{"compound": "2H-SnS2", "space_group": "P-3m1", "system": "-1.5% biaxial strain in the (0001) plane", "experimental value": "unstrained SnS2 (CdI2 type (C6), P-3m1): smallest direct gap = 2.88 eV (direct transition, optical absorption)", "method": "GW (G0W0@LDA)", "calculated smallest direct gap [eV]": 2.658}
{"compound": "lithium carbodiimide", "space_group": "No. 139", "method": "GW (G0W0@PBE)", "calculated band gap [eV]": 5.91}
{"compound": "zinc(II) selenide", "system": "(111)-plane biaxial strain: -1%", "experimental value": "unstrained ZnSe (F-43m): transverse speed of sound = 2.46 km/s, Debye temperature = 278.5 K (from elastic constants, ultrasonic elastic constants at low temperature)", "method": "GGA-PBEsol", "transverse speed of sound in a polycrystal [km/s]": 2.296, "elastic Debye temperature [K]": 273.1}
{"compound": "ordered Ga0.5Al0.5N", "space_group": "No. 160", "system": "under an applied pressure of 1.5 GPa", "method": "GW (G0W0@PBEsol)", "calculated smallest direct gap [eV]": 4.174}
{"compound": "aluminum arsenide", "system": "-0.5% strain applied along the [111] axis", "experimental value": "unstrained AlAs (F-43m): longitudinal speed of sound = 5.7 km/s (approximate, derived from GaAs/AlAs superlattice line frequencies with elastic model, along growth axis, Raman folded acoustic phonons); unstrained AlAs (sphalerite, F-43m): Debye temperature = 417 K", "method": "GGA-PBEsol", "longitudinal speed of sound in a polycrystal [km/s]": 5.824, "transverse speed of sound in a polycrystal [km/s]": 3.272, "elastic Debye temperature [K]": 382.5}
{"compound": "NbHfB2", "space_group": "No. 166", "method": "r²SCAN", "elastic Debye temperature [K]": 512.4}
{"compound": "InAg", "space_group": "No. 156", "method": "r²SCAN", "remark": "doubtful", "density of states within about 0.2 eV of the Fermi level [states/eV per atom]": 0.310, "mean Fermi velocity [10⁵ m/s]": 10.75}
{"compound": "Ni2CaAs2", "space_group": "No. 139", "method": "GGA-PBEsol", "bulk modulus [GPa]": 99}
{"compound": "zinc(II) oxide", "system": "(0001)-plane biaxial strain: -0.75%", "experimental value": "unstrained ZnO (P63mc): electron mass = 0.28 m_e (density-of-states)", "method": "LDA", "mean electron effective mass [electron masses]": 0.15}
{"compound": "gallium(III) nitride", "system": "(0001)-plane biaxial strain: -1.5%", "experimental value": "unstrained GaN (P63mc): volume = 11.52 Å³/atom (diffraction)", "method": "PBEsol+D3", "volume [Å³ per atom]": 11.5}
{"compound": "ordered Si0.5Ge0.5", "space_group": "No. 164", "experimental value": "Si0.5Ge0.5 (alloy, amorphous): optical gap = 1.43 eV (film, hydrogenated a-Si,Ge:H, about 50 at.% Ge, magnetron sputtered, Tauc plot)", "method": "GGA-PBE", "calculated band gap [eV]": 0.00}
{"compound": "PbSnSr6O2", "space_group": "No. 225", "method": "PET-OMAD-S (machine-learned potential)", "bulk modulus [GPa]": 46}